We ran r²SCAN on Zn2TiO4 (P4322) and found that its lattice parameter a is 6.000 angstrom and its lattice parameter c is 8.380 angstrom. When Zn2TiO4 (P4322) is measured, a = 6.007, c = 8.415 Å (powder XRD). We ran PBEsol+U on a (1 0 0) slab of CdZn3S4 (Pmn2_1, #31) (d_slab = 9.6 Å) (remark: doubtful: it includes the strain energy of another functional's geometry) and found that its specific surface energy is 0.45 J m-2. When a neutral Ge monovacancy (site 1 of 2) in a sheet of SnGeSe2 (32-atom supercell) is calculated with r²SCAN (remark: doubtful: the moment doesn't fit the electron count, so bands are partly filled on this k-mesh), the total spin moment per cell is 0.509 μ_B and the largest local spin magnetic moment μ_spin is 0.065 μ_B. When P substituting for O (site 2 of 3) in GeS2O8 (C2/m) (1 in 24) is calculated with r2SCAN+D3(BJ)-ATM, the calculated largest Eg near the Fermi energy is 1.806 eV and the calculated energy gap between occupied and unoccupied states is 1.049 eV. When SiGe (P-6m2) is calculated with HSE06@PBE, the calculated lowest direct bandgap is 1.088 eV. When Sc3In2Al3N8 (R3m, #160) is calculated with r2SCAN+D3(BJ), the calculated largest Eg near the Fermi energy is 1.201 eV and the calculated energy gap between occupied and unoccupied states is 1.201 eV. When Cd-site Ni in cinnabar-type CdTe (P3_121, #152) (1 out of 12) is calculated with r2SCANh (remark: doubtful), the calculated largest Eg near the Fermi energy is 0.874 eV and the calculated energy gap between occupied and unoccupied states is 0.874 eV. Experimentally, undoped CdTe (sphalerite, F-43m) has a band gap of 1.5 eV (at Γ). When a (100) film of MnAl (about 8 Å thick (on the ordered crystal's own axes)) is calculated with HSE06 (remark: doubtful), the E_vac − EF is 4.72 eV. When a (1 0 0) slab of Ca2CdAs2 (Cmc2_1, #36) (d_slab = 8.6 Å) is calculated with HSEsol, the CBM depth below vacuum is 3.30 eV. When spinel Sn3N4 (Fd-3m, #227) is calculated with LDA (remark: doubtful: it includes the strain energy of another functional's geometry), the formation energy from the elements is -0.13 eV atom⁻¹. When Sb-site Ge in Sr3BSbO3 (P6_3/mmc, #194) (1 out of 6) is calculated with r2SCAN+rVV10, the total spin moment per cell is 1 μ_B and the largest local spin magnetic moment μ_spin is 0.514 μ_B. When Ir2RhCo4Ni (P4/mmm) is calculated with PBEsol, the density of states N(E) averaged over approximately EF ± 0.4 eV is 1.563 states/eV per atom, the spin polarization near the Fermi level is -6.15 % and the largest local spin magnetic moment μ_spin is 0.970 μ_B. We ran LDA on a neutral Ti-on-Pt antisite in TiPtS3Se (Cm, #8) (36-atom supercell) and found that its calculated largest Eg near the Fermi energy is 0.309 eV and its calculated energy gap between occupied and unoccupied states is 0.309 eV. We ran LDA on a neutral native I interstitial in CsCu2Cl2I (P2_1/m, #11) (24-atom supercell) (remark: doubtful: the moment doesn't fit the electron count, so bands are partly filled on this k-mesh) and found that its total spin moment per cell is 0.886 μ_B and its largest local spin magnetic moment μ_spin is 0.181 μ_B. When a (11-20) slab of RbK2Bi (P-6m2, #187) (d_slab = 6.2 Å) is calculated with HISS+SOC, the CBM depth below vacuum is 1.83 eV. We ran r²SCAN on InGa3Al2Sb6 (C2, #5) and found that its lattice parameter a is 6.217 angstrom, its b is 18.67 angstrom and its lattice parameter c is 6.211 angstrom. When VH4O2Cl2 (C2/m, #12) is calculated with MS-B86bl (remark: not the ground state; doubtful: it relaxed to a cell whose proportions differ from the given one's by over 8%), the V/N is 14.4 A^3/atom. When the (110) surface of VW (Fd-3m) (8.7 Å film) is calculated with AM05 (remark: doubtful: it includes the strain energy of another functional's geometry), the specific surface energy is 3.37 J m-2. We ran WC on Ba2Mg5Ag5 (Pmmm, #47) and found that its density of states N(E) averaged over approximately EF ± 0.4 eV is 0.524 states/eV per atom. We ran r²SCAN on a (1 1 0) slab of Ba8Pt3Pd2 (C2/m, #12) (d_slab = 15.3 Å) and found that its specific surface energy is 0.45 J m-2. When MnWB4 (P2_1/m, #11) is calculated with r²SCAN, the theoretical density is 8.860 g/cc, the average nearest-neighbor distance ⟨dNN⟩ is 1.891 angstrom, the lattice parameter a is 5.154 angstrom, the b is 2.968 angstrom, the lattice parameter c is 7.135 angstrom and the interaxial angle β in the conventional cell is 104.4 °. When a (1 0 0) slab of Na2AgCl3 (Immm, #71) (d_slab = 7.9 Å) is calculated with PBEsol, the specific surface energy is 0.34 J m-2. When a neutral Te monovacancy in a sheet of Ga2TeSe (32-atom supercell) is calculated with HISS, the calculated largest Eg near the Fermi energy is 1.754 eV and the calculated energy gap between occupied and unoccupied states is 1.754 eV. We ran PBEsol on a (1 1 0) slab of PuRu (Pm-3m, #221) (d_slab = 4.7 Å) (remark: doubtful) and found that its net magnetic moment μ is 2.19 μ_B/atom. We ran PET-MAD-S 1.6 (machine-learned potential) on a neutral Zn-on-Y antisite in YRhZn (P31m, #157) (relative to the pure elements, supercell of 27 atoms) and found that its ΔEf is 1.71 eV. When a neutral Si monovacancy (site 9 of 9) in Ge3Si13 (Pmm2, #25) (32-atom host supercell, Ge-rich regime) is calculated with HSE06 (remark: doubtful: it includes the strain energy of another functional's geometry), the ΔEf is 3.69 eV. We ran r²SCAN on a (11-20) slab of RuCo2Ni (R3m, #160) (d_slab = 5.1 Å) and found that its net magnetic moment μ is 1.45 μ_B/atom. When a neutral S-on-Hf antisite in HfNbPtS6 (P3m1, #156) (36-atom supercell) is calculated with HSE06+D3(BJ), the density of states N(E) averaged over approximately EF ± 0.4 eV is 0.184 states/eV per atom. When a neutral Cu monovacancy (site 1 of 5) in LaCu10In (Pmmm, #47) (relative to the pure elements, supercell of 24 atoms) is calculated with PBEsol, the ΔEf is 0.77 eV. When ZrNbRuC (P-6m2, #187) is calculated with HSE06, the density of states N(E) averaged over approximately EF ± 0.4 eV is 0.498 states/eV per atom. We ran rev-vdW-DF2 on a 2D form of Hf3Zr2S9Te (Cm, #8) (2 ML) (remark: doubtful) and found that its CBM depth below vacuum is 5.30 eV. We ran r²SCAN on Hf3Ti2W3C4 (P3m1, #156) and found that its lattice parameter a is 3.124 angstrom and its lattice parameter c is 19.83 angstrom.